Computed values

crystal, symmetry, system, lab value, theory, result
Ni2B (dinickel boride), "I4/mcm, no. 140", "(101) slab, t_film = 8.1 Å", -, PBEsol, density of states within about 0.2 eV of the Fermi energy 0.637 states/eV per atom
Tl2ZnICl3, P21, -, -, PBE, calculated band gap 3.5 eV
Co5PdNi4, "P3m1, no. 156", -, -, PBEsol, a-axis length 2.503 Å; c-axis length 20.09 Å
α-Al2O3, R-3c, -, volume 8.48 Å³/atom (diffraction), PBEsol, atomic volume 9 Å³/atom
(11-20) CuPt-type In0.5Ga0.5As surface, -, t_film = 6.2 Å, -, PET-OMat-S (machine-learned potential), surface energy σ 0.5 J/m^2
PbZnTe2, "P63mc, no. 186", "isolated sheet, layer count 2", -, PET-OMat-S+D3(BJ) (machine-learned potential), cleavage energy 0.3 J/m^2
HfTi2Si3C6, "P31m, no. 157", "neutral Hf-on-Ti antisite (Hf_Ti), 36-atom supercell, elemental reference states", -, PBE, defect formation enthalpy ΔH_f 0.4 eV
ZrO2, -, "(001) film, about 8 Å thick", -, PBE+SOC, ionization potential 6.8 eV